First-principles data

orthorhombic RbAuSe (Cmcm, No. 63) was studied in HSE06@PBE, where its calculated minimum direct band gap equals 2.888 eV.

Within LDA, rhombohedral HgSc₄As₄Se (R3m, No. 160) (+3% [112̄0] uniaxial strain) is found to have a calculated band-gap energy of 1.22 eV.

KCuO (Cmcm) was studied in r²SCAN+D3(BJ)-ATM, where its electron effective mass equals 1.04 mₑ.

Within PBEsol on HSE06 bands with spin–orbit coupling, rhombohedral SiSbH (R3m, No. 160) (remark: doubtful) is found to have a directionally averaged hole mobility at 300 K of 368.9 cm2/V·s, a mobility of holes parallel to the basal plane at T = 300 K of 552.8 cm2/V·s and a 300 K hole mobility along the crystallographic c axis of 0.996 cm2/V·s.

Within PET-OMAD-S (machine-learned potential), cubic Ca₂PdAu (Fm3̄m, No. 225) is found to have a cell volume per atom of 21.8 Å³ per atom.

Within r²SCAN+SOC, orthorhombic Hg₃ZnSTe₃ (Amm2, No. 38) is found to have a formation energy per atom of -0.28 eV per atom.

Within OFR2, cubic Pd₂P (Fm3̄m, No. 225) is found to have a cell volume per atom of 15.2 Å³ per atom.

Within r²SCAN-L, trigonal SrLa (P3̄m1, No. 164) is found to have an electronic density of states near the Fermi level (within about 0.2 eV) of 1.504 states/eV per atom.

Within PBEsol, Ba2SrV2O8 (R-3m) is found to have a C33 of 178.3 GPa, a C44 of 31.78 GPa, a maximum zone-centre vibrational frequency of the computational cell of 890.7 cm⁻¹, a ν (Hill average) of 0.323, a polycrystalline longitudinal elastic wave velocity vl of 5.001 km s⁻¹ and a speed of sound (shear waves, polycrystal) of 2.556 km s⁻¹.

tetragonal MgAl₂GeN₄ (I4̄2m, No. 121) was studied in TPSS, where its electron effective mass equals 0.33 mₑ.

Within HSE06, trigonal ordered Si₀.₄₃₇₅Ge₀.₅₆₂₅ (P3m1, No. 156) (+1.6% [0001] uniaxial strain) is found to have a calculated minimum direct band gap of 1.038 eV, an E(ε) − E(0) of 3.249 meV per atom and a σ (uniaxial, tension positive) of 2.985 GPa.

rhombohedral CuNO₃ (R3̄c, No. 167) was studied in optB88-vdW (remark: doubtful: the gap is so narrow that the bands may be inverted), where its electron effective mass equals 1.39 mₑ.

rhombohedral Ga₂ZnGeO₆ (R3, No. 146) was studied in SevenNet-0 (machine-learned potential), where its lowest zone-centre optic mode frequency (negative when imaginary) equals 101.4 cm⁻¹.

Within PBEsol, orthorhombic Zn₃Te₂O (Cmc2₁, No. 36) is found to have a formation energy per atom of -0.65 eV per atom.

GaAl4N5 (Imm2) (-0.5% uniaxial strain along [100]) was studied in PBEsol (remark: without LO-TO splitting), where its highest optical phonon frequency at Γ equals 778 cm⁻¹.

monoclinic RbLiCd₃O₄ (Cm, No. 8) (-0.5% [010] uniaxial strain) was studied in mTASK, where its calculated band-gap energy equals 2.23 eV.

Within MACE-MPA-0+D3(BJ) (machine-learned potential), monoclinic BeZn₅SSe₅ (Pm, No. 6) is found to have a lowest zone-centre optic mode frequency (negative when imaginary) of 48.10 cm⁻¹.

Within r²SCAN, cubic Ca₃PBr₃ (Pm3̄m, No. 221) is found to have a calculated minimum direct band gap of 2.011 eV.

rhombohedral GeSi₆C (R3m, No. 160) (under an applied pressure of 15 GPa) was studied in LDA, where its cell volume per atom equals 15.8 Å³ per atom.

rhombohedral Hg₇S₂Se₃Te₂ (R3m, No. 160) (keeping the Cd₇S₂Se₃Te₂ lattice) was studied in PBEsol, where its lowest zone-centre optic mode frequency (negative when imaginary) equals 11.62 cm⁻¹.

Within HSE06, tetragonal RbMgBi (P4/nmm, No. 129) (ε_biax = -2.25% in the (110) plane) is found to have an out-of-plane strain normal to (110) of 1.058 %.

monoclinic In₃GaSeS₃ (Pm, No. 6) was studied in PBEsol (remark: doubtful: it relaxed to a cell whose proportions differ from the given one's by over 8%; without LO-TO splitting), where its highest optical phonon frequency at Γ equals 328 cm⁻¹.

rhombohedral MgLu₂RhO₆ (R3̄, No. 148) was studied in SevenNet-l3i5 (machine-learned potential) (remark: without LO-TO splitting), where its highest optical phonon frequency at Γ equals 648 cm⁻¹.

Within HSE06, TiP-type ZrAs (P63/mmc) (at 5 GPa) is found to have a cell volume per atom of 19.5 Å³ per atom. When ZrAs (P63/mmc) at ambient pressure is measured, the volume is 20.16 Å³/atom (diffraction).